Computed values

| Formula | Space group | System | Method | Result | experiment |
|---|---|---|---|---|---|
| NaTiCl4 | Cmcm | - | r2SCAN+rVV10 | energy of formation -2.0 eV/atom | - |
| tetragonal TaI4Br | I4, tetragonal | - | r2SCAN+D4 | calculated band gap 1.5 eV | - |
| tetragonal NaGdO2 | I4_1/amd, tetragonal | - | DFT (r2SCAN) | calculated least direct gap 4.43 eV | - |
| monoclinic RbBiO2 | C2/c, monoclinic | no spin | DFT (r2SCAN) | density 6.34 g/cm³; cohesive energy 3.64 eV/atom | - |
| cubic Cs2AgBiF6 | Fm-3m, cubic | - | hybrid DFT (HSE06) | calculated band gap 4.3 eV | - |
| rhombohedral Li4NCl | R-3m, rhombohedral | - | DFT (r2SCAN) | density 1.71 g/cm³; energy above competing phases -7 meV/atom; cohesive energy 3.07 eV/atom | - |
| cubic LiBa2OsO6 | Fm-3m, cubic | - | DFT (r2SCAN) | volume 13 Å³/atom | volume 13.31 Å³/atom (diffraction) |
| tetragonal Zr2GeH | I4/mcm, tetragonal | - | DFT (r2SCAN) | volume 16 Å³/atom | - |
| orthorhombic YIr2BeB | F222, orthorhombic | - | DFT (PBE) | volume 15 Å³/atom | - |
| KAg3Mn(CN)6 | P312 | - | DFT (r2SCAN) | volume 19 Å³/atom | volume 19.88 Å³/atom (293 K, diffraction) |
| hexagonal SrAu3Ga2 | P6/mmm, hexagonal | - | DFT (r2SCAN) | volume 21 Å³/atom | - |
| monoclinic Ba3MoTc2O9 | C2/m, monoclinic | - | r2SCAN+U | net moment 0.0 μB/atom | - |